HSE run on Ba2MgGa4Al3 in C222, Pb replacing Ga (PbGa) (site 3 of 3), 1/12 substitution finished: density of states within about 0.4 eV of the Fermi level = 0.235 states/eV per atom
HSE run on Ga2Se2S3 in Cm finished: density = 3.943 g/cm³, lattice constant a = 10.22 Å, lattice constant b = 6.255 Å, lattice constant c = 7.205 Å, β of the conventional cell = 134.0 °, mean distance from Se to its 3 nearest neighbours = 2.497 Å
HSE run on LaRu4B4 in P42/n, Ce replacing La (CeLa), 1/4 substitution finished: substitution energy = -0.46 eV
r²SCAN run on Sr3MgV2O9 in P-3m1 finished: calculated widest gap near the Fermi level = 1.540 eV, calculated gap between filled and empty levels = 1.540 eV
GGA-PBEsol run on CdHg3BeSTe4 in Pm finished: energy of mixing from Cd4BeSTe4 and Hg4BeSTe4 in the R3m structure = 5.052 meV/atom
HSE run on Zr3Au3Cu2 in P-62m, (10-10) facet, 17.8 Å thick film finished: work function = 4.35 eV
GGA-PBEsol run on Ga3AlAs4 in Pmm2, neutral Al-on-Ga antisite (AlGa) (site 2 of 2), 32-atom simulation cell, with respect to the elemental phases finished: defect formation energy = -0.23 eV
r2SCAN+rVV10 run on A15 Mo3Al in Pm-3n, Co replacing Mo (CoMo), doped with 8.33% cobalt finished: density of states within about 0.4 eV of the Fermi level = 0.562 states/eV per atom
TM run on BaBePH in P3m1, Cu replacing Be (CuBe), 1/9 substitution (remark: doubtful) finished: net spin moment of the cell = 0.500 μB, largest spin moment on one atom = 0.116 μB
HISS run on La5NS4 in R-3m, (010) facet, 7.9 Å thick film finished: work function = 2.08 eV
HISS+SOC run on Au2SnSb in R3m, (11-20) facet, 4.1 Å thick film (remark: doubtful: it includes the strain energy of another functional's geometry) finished: surface energy = 0.46 J/m²
r2SCAN+rVV10 run on nickel dioxide in P63mc, 2D sheet, 2-layer finished: electron affinity = 7.04 eV
HISS run on Rb3CrH6 in Fm-3m, (110) facet, 6.2 Å thick film finished: calculated band gap = 3.97 eV
PET-OMAD-S+D3(BJ) (machine-learned potential) run on calcium metavanadate in C2/c finished: bulk modulus = 34 GPa [experimental value: CaV2O6 (C2/m): bulk modulus 49.1 GPa (powder, high-pressure synchrotron X-ray diffraction)]
DSH run on orthorhombic perovskite scandium aluminate, Ru replacing Al (RuAl), 1/8 substitution finished: calculated widest gap near the Fermi level = 4.024 eV, calculated gap between filled and empty levels = 4.024 eV, net spin moment of the cell = 1 μB, largest spin moment on one atom = 0.893 μB
EAM (force field) run on Mg6AgAl in I4/mmm (remark: doubtful: it relaxed to a cell whose proportions differ from the given one's by over 8%) finished: volume = 21.2 Å³ per atom
LDA run on InGaAl4P6 in P3m1, neutral P vacancy (VP) (site 4 of 6), 48-atom simulation cell, with respect to the elemental phases (remark: doubtful: it includes the strain energy of another functional's geometry) finished: defect formation energy = 4.23 eV
HSE06+D3(BJ) run on Zr2NbSe6 in C2/m, 2D sheet, 1 ML finished: density of states within about 0.2 eV of the Fermi level = 0.281 states/eV per atom
r²SCAN run on FeNi4Zn3 in P4/mmm finished: energy of formation = -0.20 eV per atom
HSE run on YSc2RhAl3Si2 in Amm2 finished: density of states within about 0.4 eV of the Fermi level = 0.249 states/eV per atom
SevenNet-0 (machine-learned potential) run on BaAgF6 in R-3m finished: shear modulus (Hill average) = 13.46 GPa, Young's modulus (Hill average) = 37.11 GPa, elastic constant C11 = 70.22 GPa, elastic constant C12 = 39.67 GPa, elastic constant C13 = 34.80 GPa, elastic constant C33 = 102.1 GPa
r²SCAN run on ZrSeTe in P63mc, sheet, 1 layer finished: ionization potential = 5.02 eV
r²SCAN run on V3Co2Ga2 in R-3m, Mo replacing vanadium (Mo_V) (next to 4 Co, 6 Ga and 4 V), 1/12 substitution (remark: doubtful) finished: substitution energy = 0.43 eV
rVV10 run on Pt2S3Te in P1 finished: density of states within about 0.4 eV of the Fermi level = 0.241 states/eV per atom
TM run on MgMn2F6 in R-3 finished: net moment = 1.11 μB per atom
v2-sregTM run on Ru4Ni in Immm, (001) facet, 19.6 Å thick film finished: work function = 4.50 eV
BLYP run on Al3PAs2 in I-4m2, (100) facet, 4.0 Å thick film (remark: doubtful: it includes the strain energy of another functional's geometry) finished: surface energy = 0.52 J/m²
GGA-PBEsol run on GeSiC in P1, Sb substituting for Ge (site 3 of 4), 1 in 8 finished: density of states within about 0.4 eV of the Fermi level = 0.195 states/eV per atom
SOGGA run on SrCuBi in R3m, (11-20) surface, 9.1 Å film (remark: doubtful: it includes the strain energy of another functional's geometry) finished: surface energy = 0.72 J/m²
MACE-MPA-0 (machine-learned potential) run on CaRhIrSn2 in P4/nmm finished: energy of formation = -0.55 eV per atom
GGA-PBEsol run on CsCl-type OsAl, (110) facet, 8.5 Å thick film finished: work function = 4.96 eV
HSE run on InGa2AlO6 in C2/c, (001) surface, 5.2 Å film finished: calculated band gap = 3.42 eV